{"compound": "Ta3PbTlTeO10F2", "space_group": "#19", "method": "Boltzmann equation in r2SCAN", "proportion of the phonon thermal conductivity due to interband tunnelling at room temperature in r2SCAN [%]": 80, "anisotropy factor κ_lat(max)/κ_lat(min) at room temperature from the BTE with the r2SCAN meta-GGA": 1.15, "worst-direction phonon thermal conductivity kph at room temperature (Boltzmann transport, r2SCAN) [W/(m K)]": 0.65, "r2SCAN average phonon linewidth-to-frequency ratio at room temperature [%]": 5.8, "r2SCAN BTE lattice thermal conductivity at room temperature, averaged over x, y and z [W/(m K)]": 0.69}
{"compound": "AlGaRu", "space_group": "#129", "method": "r2SCAN, with independent particles", "365 nm k value of the film": 2.44, "n (film, λ = 365 nm)": 3.77}
{"compound": "Sn2CaBaTe2O12", "space_group": "#147", "method": "hybrid DFT (HSE06)", "calculated VBM–CBM gap [eV]": 4.65}
{"compound": "Sc6HfTa2C6N3", "space_group": "P-3m1", "method": "DFT (r2SCAN)", "enthalpy of formation [eV per atom]": -1.25}
{"compound": "CdNb12Sb3", "space_group": "#202", "method": "DFT (r2SCAN)", "shear modulus [GPa]": 51, "tensile modulus [GPa]": 140}
{"compound": "BiMg2BaSb", "space_group": "#156", "system": "temperature: 300, bands: hse06, carriers: electrons, doping: 19", "method": "AMSET (r2SCAN's bands fitted to HSE06's, with spin-orbit coupling)", "electron mobility at room temperature (AMSET) [cm²/Vs]": 83, "electron drift mobility along the second-best axis at room temperature from AMSET [cm²/Vs]": 116, "ratio of POP to total scattering rate for electrons in the pristine crystal at room temperature [%]": 96, "Fröhlich scattering rate for electrons in the pristine material at room temperature [per ps]": 59.0, "μe (n = 10¹⁹ cm⁻³, 300 K, AMSET) [cm²/Vs]": 133, "electron conductivity σn at room temperature (10¹⁹ electrons/cm³, AMSET) [S/cm]": 213}
{"compound": "IrRe6B3", "space_group": "#186", "system": "(11-20)-oriented surface", "method": "DFT (r2SCAN)", "surface energy per unit area [J/m2]": 3.27}
{"compound": "In4SeS3", "space_group": "#194", "method": "r2SCAN+rVV10", "ρ [g/cm³]": 4.83, "energy relative to competing phases [meV/atom]": 12, "atomisation energy per atom [eV per atom]": 3.50}
{"compound": "Rh2LaB2", "space_group": "#70", "system": "spin-orbit: if heavy", "method": "DFT (r2SCAN)", "ω_log (r2SCAN, with any SOC correction) [meV]": 16.4, "r2SCAN London penetration depth λL in the clean limit, including any SOC correction [nm]": 68, "ξ0 (clean limit, r2SCAN + any SOC correction) [nm]": 414, "λep⟨(ħω)²⟩ in r²SCAN, including any correction for spin–orbit coupling [meV²]": 414}
{"compound": "L12 AgAu3", "space_group": "Pm-3m", "method": "DFT (r2SCAN)", "shear modulus [GPa]": 23, "tensile modulus [GPa]": 66}
{"compound": "Lu2O2Se", "space_group": "#164", "method": "DD-RSH-CAM with spin-orbit coupling", "calculated VBM–CBM gap [eV]": 3.39}
{"compound": "FeAlB2O6", "space_group": "#148", "system": "temperature: 300, grain: 20", "method": "Boltzmann equation in r2SCAN+U", "remark": "without scattering by spins", "r2SCAN+U BTE lattice thermal conductivity κ_lat at room temperature, averaged over x, y and z [W/(m K)]": 21.06, "lowest directional κL at room temperature (r2SCAN+U, phonon BTE) [W/(m K)]": 19.00, "κ_lat anisotropy ratio (max/min) at room temperature from BTE calculations using r2SCAN with a Hubbard U correction": 1.16, "average lattice thermal conductivity at room temperature for a grain size of 20 nm (r2SCAN+U) [W/(m K)]": 7.8}
{"compound": "AlZnSiN3", "space_group": "#4", "system": "(201)-oriented surface", "method": "DFT (r2SCAN)", "surface energy per unit area [J/m2]": 2.14}
{"compound": "SnSr3I2", "space_group": "#12", "method": "r2SCAN+rVV10", "bulk modulus B [GPa]": 21}
{"compound": "Pt2MgBaO6", "space_group": "#20", "method": "DFT (r2SCAN)", "bulk modulus B [GPa]": 95}
{"compound": "Ga6Pt2Pd", "space_group": "#164", "method": "DFT (r2SCAN)", "enthalpy of formation [eV per atom]": -0.56}
{"compound": "Ge24Se5", "space_group": "Imm2", "method": "DFT (r2SCAN)", "ρ [g/cm³]": 4.73, "energy relative to competing phases [meV/atom]": 30, "atomisation energy per atom [eV per atom]": 3.70, "density of states at the Fermi level [per eV per atom]": 0.02}
{"compound": "MnMgNa2F6", "space_group": "#14", "system": "(010)-oriented surface", "method": "r2SCAN+U", "surface energy per unit area [J/m2]": 0.70}
{"compound": "Al2PtRu", "space_group": "#123", "method": "DFT (r2SCAN)", "ρ [g/cm³]": 10.63, "atomisation energy per atom [eV per atom]": 5.77, "density of states at the Fermi level [per eV per atom]": 0.20}
{"compound": "Tm2O3", "space_group": "R-3c", "method": "hybrid DFT (HSE06)", "remark": "4f levels left out", "calculated VBM–CBM gap [eV]": 6.12, "experiment": "Tm2O3 (Ia-3): band gap 5.4 eV (optical edge)"}
{"compound": "CoTlAsO4", "space_group": "#4", "method": "r2SCAN+U", "volume [A^3/atom]": 16.2}
{"compound": "Cu3LiGe2O6", "space_group": "#12", "method": "DFT (r2SCAN)", "volume [A^3/atom]": 10.4}
{"compound": "MoWYO6", "space_group": "#149", "method": "DFT (r2SCAN)", "lowest optical phonon frequency at Γ [cm-1]": 109}
{"compound": "Ta3Zr2C4O", "space_group": "#166", "method": "DFT-PBEsol", "ωln [meV]": 24.8, "London penetration depth λL in the clean limit [nm]": 43, "ξ0 (clean limit) [nm]": 41, "relative spread of the superconducting gap Δk across the Fermi surface [%]": 36, "λ × mean-squared phonon energy [meV²]": 1246}
{"compound": "ZrCuNa2O4", "space_group": "#12", "method": "r2SCAN+U", "ρ [g/cm³]": 4.73, "energy relative to competing phases [meV/atom]": 57}
{"compound": "α-TiNI", "space_group": "#59", "method": "hybrid DFT (HSE06)", "calculated lowest direct bandgap [eV]": 0.54}
{"compound": "Th4TiGe4MoN14", "space_group": "#81", "system": "(121)-oriented surface", "method": "DFT (r2SCAN)", "remark": "may be polar", "surface energy per unit area [J/m2]": 1.46}
{"compound": "InCs3Sb2", "space_group": "#12", "method": "DFT (r2SCAN)", "bulk modulus B [GPa]": 10}
{"compound": "Al2Os3Ge2Si", "space_group": "#118", "system": "(100)-oriented surface", "method": "DFT (r2SCAN)", "surface energy per unit area [J/m2]": 2.32}
{"compound": "Zr6PtPb", "space_group": "F4132", "method": "DFT (r2SCAN)", "ρ [g/cm³]": 9.17, "atomisation energy per atom [eV per atom]": 5.79, "density of states at the Fermi level [per eV per atom]": 0.836}
{"compound": "Ga2AuIr8Ta9Ge7", "space_group": "#156", "method": "DFT (r2SCAN)", "net magnetic moment μ [μB/atom]": 0.00}
{"compound": "Mo3Ti2HfSi12", "space_group": "#21", "method": "DFT (r2SCAN)", "volume [A^3/atom]": 13.9}